DFT results

formula; space group; theory; result; experimental value
FeNi2B3; C2/m; DFT (PBE); "density 7.111 g/cm³; mean distance to the nearest neighbour 1.957 Å; lattice constant a 7.349 Å; lattice constant b 2.889 Å; lattice constant c 9.049 Å; β of the conventional cell 90.01 °"; -
SnGe3S6Se2; P1; r2SCAN meta-GGA; "density 3.595 g/cm³; mean distance to the nearest neighbour 2.264 Å; lattice constant a 6.166 Å; lattice constant b 6.274 Å; lattice constant c 8.263 Å; mean distance from Sn to its 4 nearest neighbours 2.449 Å"; -
BiSbMnFeO6; R3; DFT (PBEsol); "density 7.591 g/cm³; mean distance to the nearest neighbour 1.992 Å; lattice constant a 5.472 Å; lattice constant c 13.61 Å; mean distance from Bi to its 6 nearest neighbours 2.411 Å; mean distance from Sb to its 6 nearest neighbours 2.319 Å"; -
Ta3Co2WMo3; R3; DFT (PBE); "density 13.34 g/cm³; mean distance to the nearest neighbour 2.680 Å; lattice constant a 7.721 Å; lattice constant c 8.194 Å; mean distance from W to its 8 nearest neighbours 2.719 Å; mean distance from Co to its 8 nearest neighbours 2.731 Å"; -
CoNi3HfZrSi4; P2; DFT (PBEsol); "density 7.727 g/cm³; mean distance to the nearest neighbour 2.360 Å; lattice constant a 5.245 Å; lattice constant b 5.243 Å; lattice constant c 5.489 Å; β of the conventional cell 118.5 °"; -
SnPbZrTiO6; Pmm2; DFT (PBEsol); "density 6.879 g/cm³; mean distance to the nearest neighbour 2.013 Å; lattice constant a 5.586 Å; lattice constant b 5.597 Å; lattice constant c 4.331 Å; mean distance from Pb to its 8 nearest neighbours 2.681 Å"; -
Al4PSb3; Cm; DFT (PBE); "density 3.791 g/cm³; mean distance to the nearest neighbour 2.544 Å; lattice constant a 14.16 Å; lattice constant b 4.278 Å; lattice constant c 7.405 Å; β of the conventional cell 100.1 °"; -
AlGa3O6; Cm; DFT (PBEsol); "density 5.389 g/cm³; mean distance to the nearest neighbour 1.857 Å; lattice constant a 12.15 Å; lattice constant b 3.006 Å; lattice constant c 5.775 Å; β of the conventional cell 104.0 °"; -
Ca3Ag3SbP2; P-62m; r2SCAN meta-GGA; "density 5.353 g/cm³; mean distance to the nearest neighbour 2.822 Å; lattice constant a 7.220 Å; lattice constant c 8.623 Å; mean distance from Sb to its 9 nearest neighbours 3.062 Å"; -
Na3BaSr2P3; Amm2; DFT (PBEsol); "density 3.415 g/cm³; mean distance to the nearest neighbour 2.996 Å; lattice constant a 4.507 Å; lattice constant b 13.41 Å; lattice constant c 7.631 Å; mean distance from Sr to its 11 nearest neighbours 3.381 Å"; -
Pt2Cd3InZn2; I4mm; DFT (PBEsol); "density 11.56 g/cm³; mean distance to the nearest neighbour 2.783 Å; lattice constant a 4.995 Å; lattice constant c 11.20 Å; mean distance from Cd to its 10 nearest neighbours 2.849 Å; mean distance from In to its 10 nearest neighbours 2.858 Å"; -
NaLi3H4; Pm-3m; DFT (PBEsol); "density 1.030 g/cm³; mean distance to the nearest neighbour 2.128 Å; lattice constant a 4.256 Å; mean distance from Li to its 6 nearest neighbours 2.128 Å; mean distance from Na to its 6 nearest neighbours 2.128 Å"; -
AlInGa2O6; R3; DFT (PBEsol); "density 6.231 g/cm³; mean distance to the nearest neighbour 1.931 Å; lattice constant a 5.065 Å; lattice constant c 13.57 Å; mean distance from In to its 6 nearest neighbours 2.175 Å; mean distance from Al to its 6 nearest neighbours 1.932 Å"; -
Cs8BaPbBr12; R-3; DFT (PBE); "density 3.825 g/cm³; mean distance to the nearest neighbour 3.350 Å; lattice constant a 14.19 Å; lattice constant c 17.67 Å; mean distance from Pb to its 6 nearest neighbours 3.073 Å; mean distance from Ba to its 6 nearest neighbours 3.198 Å"; -
Ba4Zr2SnPbO12; I4/mmm; DFT (PBEsol); "density 7.056 g/cm³; mean distance to the nearest neighbour 2.250 Å; lattice constant a 5.940 Å; lattice constant c 16.67 Å; mean distance from Sn to its 6 nearest neighbours 2.057 Å; mean distance from Pb to its 6 nearest neighbours 2.142 Å"; -
θ-Al2O3; C2/m; DFT (PBEsol); "density 3.591 g/cm³; mean distance to the nearest neighbour 1.792 Å; lattice constant a 11.81 Å; lattice constant b 2.921 Å; lattice constant c 5.636 Å; β of the conventional cell 104.1 °"; density 3.56 g/cm³ (θ, monoclinic), a = 11.854, b = 2.904, c = 5.622 Å (neutron powder diffraction, on the paper's own axes)
Ag3Cl2F; I4/mmm; DFT (PBEsol); "density 6.234 g/cm³; mean distance to the nearest neighbour 2.426 Å; lattice constant a 3.787 Å; lattice constant c 15.36 Å; mean distance from F to its 6 nearest neighbours 2.569 Å; mean distance from Cl to its 6 nearest neighbours 2.676 Å"; -
sodium; Pm-3n; DFT (PBE); density 1.020 g/cm³; Na (Im-3m): density 970 kg/m³ (at STP)
NaAg3Ge2S6; P1; r2SCAN meta-GGA; "density 4.141 g/cm³; mean distance to the nearest neighbour 2.320 Å; lattice constant a 6.326 Å; lattice constant b 7.019 Å; lattice constant c 7.053 Å; mean distance from Ag to its 4 nearest neighbours 2.578 Å"; -
AgIr; P4/mmm; DFT (PBEsol); "density 16.27 g/cm³; mean distance to the nearest neighbour 2.672 Å; mean distance from Ir to its 12 nearest neighbours 2.796 Å; mean distance from Ag to its 12 nearest neighbours 2.796 Å"; -
Ti12Al3InN4; Im-3m; DFT (PBE); "density 4.812 g/cm³; mean distance to the nearest neighbour 2.242 Å; lattice constant a 8.293 Å; mean distance from Al to its 12 nearest neighbours 2.922 Å; mean distance from In to its 12 nearest neighbours 2.962 Å"; -
Ge4Te3Se; R3m; DFT (PBE); "density 5.742 g/cm³; mean distance to the nearest neighbour 2.741 Å; lattice constant a 8.347 Å; lattice constant c 10.81 Å; mean distance from Te to its 3 nearest neighbours 2.867 Å; mean distance from Se to its 3 nearest neighbours 2.639 Å"; -
LiAg3Be4P4; I4mm; DFT (PBE); "density 4.739 g/cm³; mean distance to the nearest neighbour 2.350 Å; lattice constant a 5.206 Å; lattice constant c 12.69 Å; mean distance from Li to its 9 nearest neighbours 2.852 Å; mean distance from Ag to its 9 nearest neighbours 2.872 Å"; -
Ta3Nb4VC8; Cm; r2SCAN meta-GGA; "density 9.753 g/cm³; mean distance to the nearest neighbour 2.206 Å; lattice constant a 16.77 Å; lattice constant b 3.037 Å; lattice constant c 7.695 Å; β of the conventional cell 112.7 °"; -
Fe4Pt2NiPdB4; Amm2; DFT (PBE); "density 10.91 g/cm³; lattice constant a 4.531 Å; lattice constant b 7.311 Å; lattice constant c 7.554 Å"; -
tetragonal zircon bismuth vanadate; I41/amd; DFT (PBEsol); "density 6.290 g/cm³; mean distance to the nearest neighbour 1.828 Å; lattice constant a 7.303 Å; lattice constant c 6.413 Å; mean distance from Bi to its 8 nearest neighbours 2.439 Å"; density 6.25 g/cm³ (dreyerite, X-ray), a = 7.303, c = 6.458 Å (dreyerite, zircon type)
Eu4Cl5F3; P-43m; DFT (PBEsol); "density 5.119 g/cm³; mean distance to the nearest neighbour 2.784 Å; lattice constant a 6.489 Å; mean distance from F to its 4 nearest neighbours 2.784 Å; mean distance from Cl to its 4 nearest neighbours 2.826 Å"; -
SrCaHfRuO6; I-4; DFT (PBEsol); "density 6.779 g/cm³; mean distance to the nearest neighbour 2.087 Å; lattice constant a 5.544 Å; lattice constant c 8.023 Å; mean distance from Sr to its 12 nearest neighbours 2.810 Å; mean distance from Ca to its 12 nearest neighbours 2.803 Å"; -
Sn5Si3; P-43m; DFT (PBE); "density 4.712 g/cm³; mean distance to the nearest neighbour 2.671 Å; lattice constant a 6.205 Å; mean distance from Si to its 4 nearest neighbours 2.653 Å; mean distance from Sn to its 4 nearest neighbours 2.709 Å"; -
shandite Co3Sn2S2; -; DFT (PBEsol); "density 7.574 g/cm³; mean distance to the nearest neighbour 2.282 Å; lattice constant a 5.291 Å; lattice constant c 12.98 Å; mean distance from Co to its 2 nearest neighbours 2.136 Å"; density 7.25 g/cm³ (rhombohedral, 298 K, calculated from X-ray cell), a = 5.37 Å (rhombohedral)
Cu3NiZn4; I4/mmm; DFT (PBEsol); "density 8.732 g/cm³; mean distance to the nearest neighbour 2.547 Å; lattice constant a 5.314 Å; lattice constant c 6.881 Å; mean distance from Cu to its 12 nearest neighbours 2.584 Å; mean distance from Ni to its 12 nearest neighbours 2.584 Å"; -
In4AlP3SbAs; Pm; DFT-LDA; "density 4.952 g/cm³; mean distance to the nearest neighbour 2.531 Å; lattice constant a 7.251 Å; lattice constant b 4.179 Å; lattice constant c 17.34 Å; β of the conventional cell 97.99 °"; -